V₂O₃F (space group Amm2) / r2SCAN+U / gravimetric heat capacity at constant volume (298 K): 0.667 J/g·K
SmN (space group Fm3̄m), p-type conduction / HSE06 / Seebeck coefficient at 900 K and a carrier concentration of 1e+18 cm⁻³: 3 μV/K / Seebeck coefficient at 900 K and a carrier concentration of 1e+19 cm⁻³: 446 μV/K / Seebeck coefficient at 900 K and a carrier concentration of 1e+20 cm⁻³: 315 μV/K / Seebeck coefficient at 900 K and a carrier concentration of 1e+21 cm⁻³: 168 μV/K
Nowotny–Juza ZnLiP / r2SCAN (remark: without LO-TO splitting) / highest phonon wavenumber at q = 0 (without LO–TO splitting): 377 cm^-1 [observed: highest zone-centre phonon = 363 cm⁻¹ (Raman scattering)]
V₂Nb₂SrO₁₁ (space group Cm), p-type conduction / HSE06 with spin–orbit coupling / Seebeck coefficient at 300 K and a carrier concentration of 1e+18 cm⁻³: 650 μV/K / Seebeck coefficient at 300 K and a carrier concentration of 1e+19 cm⁻³: 452 μV/K / Seebeck coefficient at 300 K and a carrier concentration of 1e+20 cm⁻³: 257 μV/K / Seebeck coefficient at 300 K and a carrier concentration of 1e+21 cm⁻³: 103 μV/K
HfCrAgS₄ (space group Cm) / r2SCAN / square root of the a-axis mean-square displacement of Hf at 298 K: 0.107 Å / r.m.s. amplitude of vibration of hafnium parallel to the b axis at 298 K: 0.080 Å / square root of the c-axis mean-square displacement (MSD) of Hf at 298 K: 0.098 Å / square root of the a-axis mean-square displacement of S at 298 K: 0.098 Å / r.m.s. amplitude of vibration of sulfur parallel to the b axis at 298 K: 0.086 Å / square root of the c-axis mean-square displacement (MSD) of S at 298 K: 0.090 Å
Ni₄W (space group I4/m) / r2SCAN / F_vib(50 K): 37 meV atom⁻¹ / F_vib(100 K): 34 meV atom⁻¹ / F_vib(200 K): 20 meV atom⁻¹ / F_vib(298 K): -4 meV atom⁻¹ / F_vib(600 K): -122 meV atom⁻¹ / F_vib(1000 K): -336 meV atom⁻¹
HgCu₂O₄ (space group I4₁/a) / r2SCAN / average linear thermal expansion coefficient at 1000 K: 11.0 ppm/K / average linear thermal expansion coefficient at 1300 K: 11.1 ppm/K
TiZr₂Ba₃O₉ (space group P3̄m1) / r2SCAN / gravimetric heat capacity at constant volume (298 K): 0.394 J/g·K
Ba₂NiO₆H₆ (space group P2₁/c) / r2SCAN+U / rms atomic displacement of barium per Cartesian direction at 0 K: 0.040 Å / rms atomic displacement of nickel per Cartesian direction at 0 K: 0.045 Å / rms atomic displacement of oxygen per Cartesian direction at 0 K: 0.068 Å / rms atomic displacement of hydrogen per Cartesian direction at 0 K: 0.143 Å
rock-salt LaS (space group Fm-3m) / r2SCAN / root-mean-square Fermi velocity: 0.74 ×10⁶ m/s / logarithmic average phonon frequency ω_log: 14 meV / ħω̄_2: 18 meV / product λ⟨ω²⟩ of electron-phonon coupling strength and mean-square phonon energy: 130 meV² / phonon energy ħω where cumulative λ(ω) reaches λ/2: 12 meV / maximum phonon energy: 32 meV
Ba₃OTe₂ (space group Pnma) / r2SCAN+rVV10 (remark: without LO-TO splitting) / highest phonon wavenumber at q = 0 (without LO–TO splitting): 351 cm^-1
AlGaMgTe₄ (space group I4̄) / HSE06 with spin–orbit coupling / intrinsic Seebeck coefficient at 900 K: -361 μV/K
ScCuCaSe₃ (space group P2₁/m) / HSE06 with spin–orbit coupling / intrinsic S at T = 600 K (DOS scattering model): -626 μV/K / intrinsic S at T = 900 K (DOS scattering model): -479 μV/K
YbI₂ (space group P3̄m1), at 300 K / r2SCAN+rVV10 / v_median of heat carriers along the axis of smallest κ: 0.71 km s⁻¹ / median lifetime of heat-carrying phonons along the direction of lowest thermal conductivity: 34 ps
Ta₂CaO₆ (space group C2/m), n-type carriers / r2SCAN with spin–orbit coupling / maximum PF/τ at 300 K with a Seebeck coefficient of at least 100 μV/K in magnitude: 14 ×10¹⁰ W/(m K² s)
GdBaCl₅ (space group C2/c) / r2SCAN+rVV10 / avg. on-site spring constant k of Ba: 60 N/m / avg. on-site spring constant k of Gd: 136 N/m / avg. on-site spring constant k of Cl: 66 N/m
Zn₂Si₂SbAs₃ (space group C2) / r2SCAN (remark: signs depend on the cell's orientation) / piezoelectric stress coefficient e34: 0.08 C/m2 / piezoelectric stress coefficient e36: 0.03 C/m2
GaInSiF₆ (space group P3m1) / r2SCAN / distance to the convex hull: 71 meV atom⁻¹ / crystal binding energy relative to isolated atoms: 4.36 eV atom⁻¹ / D_calc: 3.92 g/cm^3
MnNa₂SiO₄ (space group Pc) / r2SCAN+U and HSE06 / elastic stiffness C46: 0.3 GPa
WYN₃ (space group P2₁/m) / r2SCAN / largest phonon frequency in the Brillouin zone: 964 cm^-1 / highest long-wavelength LO phonon frequency ωLO: 964 cm^-1 / average phonon frequency ⟨ω⟩: 393 cm^-1 / Debye temperature θD from the average phonon frequency: 754 K / largest frequency gap in the phonon band structure: 0 cm^-1 / phonon zero-point energy EZP: 73.1 meV atom⁻¹
WZrBaO₆ (space group P3̄1c) / r2SCAN / mean energy of the longitudinal polar phonons: 61 meV
KVP2S7 (space group C2) / r2SCAN and HSE06 / max. longitudinal piezo coefficient e: 0.35 C/m2 / maximum longitudinal piezoelectric strain coefficient: 10.0 pC/N / max. longitudinal piezo voltage constant g: 80.2 mV m/N / (k_t²)_max: 1.8 % / maximum squared thickness-shear coupling factor: 8.4 % / maximum clamped-film piezoelectric constant e31,f: 0.50 C/m2
BiLaO₂S (space group P2₁/m) / r2SCAN / maximum polar-mode LO frequency ωLO: 540 cm^-1
TiAl₂MnO₆ (space group R3), at 600 K / r2SCAN+U / median mean free path Λ of thermal energy carriers: 24 nm / κ-weighted median phonon speed: 4.6 km s⁻¹ / median τph (heat carriers): 4.2 ps
MoCsO₂F₃ (space group Imma) / r2SCAN (remark: has imaginary modes; without LO-TO splitting) / highest phonon wavenumber at q = 0 (without LO–TO splitting): 1010 cm^-1
MoSeS (space group P-6m2) / r2SCAN and r2SCAN+rVV10 / optical dielectric constant: 12.5 / ε0 − ε∞: 0.21 / refractive index: 3.53 / birefringence magnitude: 1.415 / reflectance in the transparent region below the gap: 0.312 / αe: 11.0 Å³ per formula unit
BaBe₂B₂O₆ (space group Fddd) / r2SCAN / dominant Raman mode frequency: 1031 cm^-1 / % of total integrated Raman intensity in the dominant peak: 19 / scattering efficiency of the strongest Raman-active phonon: 9.8 ×10⁻⁹ per cm per sr / total Raman scattering efficiency S: 51 ×10⁻⁹ per cm per sr / isotropic average of the electronic dielectric tensor: 2.83
Al₅Fe₂ (space group P6₃/mmc) / r2SCAN (remark: has imaginary modes) / most negative phonon frequency: -36 cm^-1
Ag₂SrSiSe₂S₂ (space group C2) / r2SCAN / maximum squared thickness-shear coupling factor: 5.3 % / maximum clamped-film piezoelectric constant e31,f: 0.54 C/m2 / maximum energy harvesting figure of merit: 1.9 GPa
Ga₂TeSe₂ (space group I4₁md) / r2SCAN and r2SCAN+rVV10 (remark: signs depend on the cell's orientation) / optical-phonon contribution to the Pockels tensor element r33: -0.17 pm/V / optical-phonon contribution to the Pockels tensor element r13: -0.04 pm/V / optical-phonon contribution to the Pockels tensor element r51: -0.39 pm/V
perovskite HfSrS₃ (space group Pnma) / r2SCAN / low-frequency dielectric constant: 20.8
BiCu₂O₆P (space group Pnma) / r2SCAN / magnetic moment: 0.00 μB/atom